Calculations on orthorhombic MnSb2S4 with DFT-HSE06 yield a calculated lowest direct bandgap of 1.80 eV and a calculated electronic band gap E_g with SOC included of 1.61 eV. In the lab, MnSb2S4 (phase not stated) shows a band gap of 1.0 eV (600 to 750 K, thermal gap, electrical conductivity). Calculations on VO(AsO4) (space group Pnma) with DFT-HSE06 yield a calculated lowest direct bandgap of 3.58 eV and a calculated electronic band gap E_g with SOC included of 3.58 eV. Calculations on MgSb2Se4 (space group C2/m) with DFT-HSE06 yield a calculated lowest direct bandgap of 1.55 eV, a calculated electronic band gap E_g with SOC included of 1.21 eV and a calculated minimum direct band gap with spin-orbit coupling of 1.48 eV. With DFT-r2SCAN, we obtain for CaGeSeO6 (space group P-31c) a calculated lowest direct bandgap of 3.80 eV. Calculations on Zr2Pd2InSb (space group I-42d) with DFT-r2SCAN yield a calculated lowest direct bandgap of 0.56 eV and a calculated electronic band gap E_g with SOC included of 0.53 eV. With DFT-HSE06, we obtain for Na3Y2UTe6 (space group C2/m) a calculated lowest direct bandgap of 1.35 eV. Calculations on double perovskite Ca2FeWO6 with DFT-HSE06 yield a calculated lowest direct bandgap of 2.27 eV and a calculated electronic band gap E_g with SOC included of 2.09 eV. Calculations on γ′-GaSe with DFT-HSE06 yield a calculated lowest direct bandgap of 1.70 eV and a calculated electronic band gap E_g with SOC included of 1.68 eV. Experimentally, GaSe (P-6m2) has a smallest direct gap of 2.13 eV (10 K, quoted from Cingolani 1988). Experimentally, GaSe (phase not stated) has a band gap of 2.13 eV (0 K).